DFT results

WC-type NNb (P6̄m2) / PBE / cell length a: 2.954 Å / c: 2.875 Å / volumetric mass density: 8.169 g/cm³ / average nearest-neighbor distance: 2.231 Å / minimum nearest-neighbour distance for Nb: 2.231 Å [expt.: a = 2.95 Å (WC type, Nb-rich limit of homogeneity range); NNb (phase not stated): density 8.4 g/cm³ (298 K)]
CDy₅V₃ (Cmcm) / PBE / cell length a: 15.28 Å / b: 8.774 Å / c: 6.353 Å
ordered ZnSn₀.₂₅Ge₀.₂₅Si₀.₅N₂ (P1), -1% uniaxial strain parallel to [100] / PBE / cell length a: 5.179 Å / b: 5.491 Å / c: 6.516 Å / volumetric mass density: 5.566 g/cm³ / average nearest-neighbor distance: 1.865 Å / shortest center-to-vertex distance in the Sn coordination polyhedron: 2.032 Å
ordered Ga₀.₇₅Al₀.₂₅As (P3m1), +1.2% uniaxial strain parallel to [0001] / r2SCAN / cell length a: 3.990 Å / c: 13.33 Å / volumetric mass density: 4.841 g/cm³ / average nearest-neighbor distance: 2.455 Å / shortest center-to-vertex distance in the Al coordination polyhedron: 2.452 Å / longest Al–neighbour distance in the first coordination sphere: 2.486 Å
In2AlGaN4 (P3m1), -1.6% uniaxial strain along [11-20] / PBEsol / cell length a: 3.331 Å / c: 10.98 Å / volumetric mass density: 6.082 g/cm³ / average nearest-neighbor distance: 1.968 Å / shortest center-to-vertex distance in the Al coordination polyhedron: 1.865 Å / longest Al–neighbour distance in the first coordination sphere: 2.000 Å
AgFeO₂ (Cmcm) / PBE / cell length a: 3.019 Å / b: 5.383 Å / c: 12.47 Å / volumetric mass density: 6.414 g/cm³ / average nearest-neighbor distance: 2.042 Å / shortest center-to-vertex distance in the O coordination polyhedron: 2.022 Å [expt.: AgFeO2 (delafossite, R-3m): density 6.39 g/cm³ (single crystal, Berman balance in toluene)]
InGaSSe (P-6m2), -0.75% biaxial strain in the (0001) plane / PBE+D3(BJ) / cell length a: 3.780 Å / c: 16.19 Å / volumetric mass density: 4.900 g/cm³ / average nearest-neighbor distance: 2.502 Å / shortest center-to-vertex distance in the In coordination polyhedron: 2.606 Å / longest In–neighbour distance in the first coordination sphere: 2.777 Å
B₆Ca (Pm3̄m) / PBEsol / cell length a: 4.129 Å / volumetric mass density: 2.475 g/cm³ / average nearest-neighbor distance: 1.861 Å [expt.: a = 4.15 Å (B6Ca type (D21)), density 2.49 g/cm³ (cubic)]
AlGaInO₆Sc (R3), +1.5% uniaxial strain parallel to [0001] / PBEsol / cell length a: 5.109 Å / c: 14.16 Å / volumetric mass density: 5.484 g/cm³ / average nearest-neighbor distance: 1.957 Å / shortest center-to-vertex distance in the Ga coordination polyhedron: 1.960 Å / longest Ga–neighbour distance in the first coordination sphere: 2.070 Å
IrNiSi₂ (Pmm2) / PBE / cell length a: 2.913 Å / b: 3.543 Å / c: 14.93 Å / volumetric mass density: 9.928 g/cm³ / average nearest-neighbor distance: 2.376 Å
CPrSbV₂ (Cmcm) / PBE / cell length a: 3.985 Å / b: 11.65 Å / c: 7.820 Å
BaF₇FeIn (C2/c) / PBE+U / cell length a: 9.845 Å / b: 9.858 Å / c: 7.877 Å / conventional unit-cell parameter β: 128.2 degrees
ordered Ge₀.₅Sn₀.₅S₀.₇₅Se₀.₂₅ (Pm), at 6 GPa / PBEsol / cell length a: 6.633 Å / b: 3.835 Å / c: 6.744 Å / volumetric mass density: 5.719 g/cm³ / average nearest-neighbor distance: 2.646 Å / shortest center-to-vertex distance in the S coordination polyhedron: 2.554 Å
PbSi4CGe4 (Imm2) / r2SCAN / cell length a: 3.778 Å / b: 3.915 Å / c: 27.84 Å / volumetric mass density: 5.017 g/cm³ / average nearest-neighbor distance: 2.313 Å / shortest center-to-vertex distance in the C coordination polyhedron: 2.078 Å
GeN₂OSi (P2₁), -3% isotropic strain within the (100) plane / PBE / cell length a: 5.466 Å / b: 4.876 Å / c: 5.266 Å / volumetric mass density: 3.813 g/cm³ / average nearest-neighbor distance: 1.699 Å / shortest center-to-vertex distance in the Si coordination polyhedron: 1.638 Å
Ba₂O₉SrTi₃ (Pm) / PBEsol / cell length a: 3.969 Å / b: 3.931 Å / c: 11.90 Å / volumetric mass density: 5.812 g/cm³ / average nearest-neighbor distance: 2.061 Å / conventional unit-cell parameter β: 90.17 degrees
Hf₃O₈Sn (Amm2), +1.2% isotropic strain within the (001) plane / LDA / cell length a: 3.558 Å / b: 7.188 Å / c: 10.24 Å / volumetric mass density: 9.919 g/cm³ / average nearest-neighbor distance: 2.044 Å / shortest center-to-vertex distance in the Sn coordination polyhedron: 2.041 Å
AgCu3As4S4 (Pm), -1% biaxial strain in the (001) plane / PBEsol / cell length a: 5.439 Å / b: 3.756 Å / c: 11.54 Å / volumetric mass density: 5.116 g/cm³ / average nearest-neighbor distance: 2.278 Å / shortest center-to-vertex distance in the Cu coordination polyhedron: 2.246 Å
AlBi₂O₆Sc (R3) / PBEsol / cell length a: 5.542 Å / c: 13.80 Å / volumetric mass density: 7.948 g/cm³ / average nearest-neighbor distance: 2.019 Å
CFe₂ (Pnnm), -1.5% isotropic strain within the (100) plane / PBEsol / cell length a: 4.324 Å / b: 4.572 Å / c: 2.761 Å / volumetric mass density: 7.524 g/cm³ / average nearest-neighbor distance: 1.895 Å / shortest center-to-vertex distance in the C coordination polyhedron: 1.895 Å [expt.: CFe2 (Pnnm): a = 4.318 Å (nanostructure, quoted experiment, on the paper's own axes); unstrained CFe2 (phase not stated): density 7.16 g/cm³ (X-ray density)]
cubic EuO₃Ti / PBE / cell length a: 3.928 Å / volumetric mass density: 6.792 g/cm³ / average nearest-neighbor distance: 2.127 Å [expt.: a = 3.905 Å (cubic perovskite, 300 K, synchrotron powder x-ray diffraction), density 6.952 g/cm³ (perovskite type, X-ray cell volume)]
Cs₂F₈MnV (P2/c) / PBE+U / cell length a: 7.944 Å / b: 6.575 Å / c: 11.31 Å / conventional unit-cell parameter β: 134.3 degrees
Hf₂NbSc (Pmm2) / PBE / cell length a: 3.118 Å / b: 4.988 Å / c: 5.544 Å / volumetric mass density: 9.530 g/cm³ / average nearest-neighbor distance: 3.050 Å / shortest center-to-vertex distance in the Hf coordination polyhedron: 3.015 Å
Ge2Bi2Te5 (Cm), -1% biaxial strain in the (010) plane / PBEsol / cell length a: 13.41 Å / b: 6.103 Å / c: 9.470 Å / volumetric mass density: 7.215 g/cm³ / average nearest-neighbor distance: 2.872 Å / shortest center-to-vertex distance in the Te coordination polyhedron: 2.747 Å [expt.: unstrained Ge2Bi2Te5 (trigonal, P-3m1): density 7.17 g/cm³ (293 K, from X-ray cell)]
Ru (Fm3̄m) / PBEsol / cell length a: 3.767 Å / volumetric mass density: 12.56 g/cm³ / average nearest-neighbor distance: 2.664 Å [expt.: Ru (hcp, P63/mmc): density 12.37 g/cm³]
AgCr₂O₄ (Fd3̄m) / PBE+U / cell length a: 8.728 Å
SnGe3Se4 (Pm) / rev-vdW-DF2 / cell length a: 4.418 Å / b: 3.963 Å / c: 11.21 Å / volumetric mass density: 5.521 g/cm³ / average nearest-neighbor distance: 2.615 Å / conventional unit-cell parameter β: 90.41 degrees
C₂TaW (P4/mmm), +1.2% isotropic strain within the (001) plane / PBEsol / cell length a: 3.148 Å / c: 4.368 Å / volumetric mass density: 14.92 g/cm³ / average nearest-neighbor distance: 2.184 Å / shortest center-to-vertex distance in the W coordination polyhedron: 2.184 Å / longest W–neighbour distance in the first coordination sphere: 2.226 Å
BaMn₄Ni₃O₁₂ (R3̄) / PBE+U / cell length a: 10.56 Å / c: 6.573 Å
Co₃IrSi₄ (R3), +2% uniaxial strain parallel to [0001] / PBE / cell length a: 6.364 Å / c: 8.020 Å / volumetric mass density: 8.524 g/cm³ / average nearest-neighbor distance: 2.353 Å / shortest center-to-vertex distance in the Co coordination polyhedron: 2.341 Å / longest Co–neighbour distance in the first coordination sphere: 2.859 Å
InPS₄ (I4̄) / PBEsol / cell length a: 5.639 Å / c: 8.964 Å / volumetric mass density: 3.192 g/cm³ / average nearest-neighbor distance: 2.128 Å / shortest center-to-vertex distance in the P coordination polyhedron: 2.056 Å / longest P–neighbour distance in the first coordination sphere: 2.056 Å [expt.: a = 5.6 Å (tetragonal), density 3.177 g/cm³ (tetragonal, calculated from X-ray cell)]
ordered Sn₀.₅Ge₀.₅Bi₂Te₄, sheet / PBEsol / cell length a: 4.300 Å / b: 7.461 Å / average nearest-neighbor distance: 3.005 Å / thickness d from the bottommost to the topmost atom: 11.25 Å / shortest center-to-vertex distance in the Te coordination polyhedron: 2.780 Å / longest Te–neighbour distance in the first coordination sphere: 3.302 Å